How well do first-principles methods describe CsAgPSe3 (P21/c)?

Band gap. Measurements give 2.55 eV (powder, 295 K, diffuse reflectance). Calculations give 1.81 eV with r²SCAN+rVV10, 2.41 eV with HSE06 and 2.95 eV with DD-r²SCANH with spin-orbit coupling.

Highest zone-center phonon (calculated without LO-TO splitting). Experiment gives 452 cm⁻¹ (powder, far-infrared absorption in a CsI pellet). Calculations give 457 cm⁻¹ with r²SCAN+rVV10.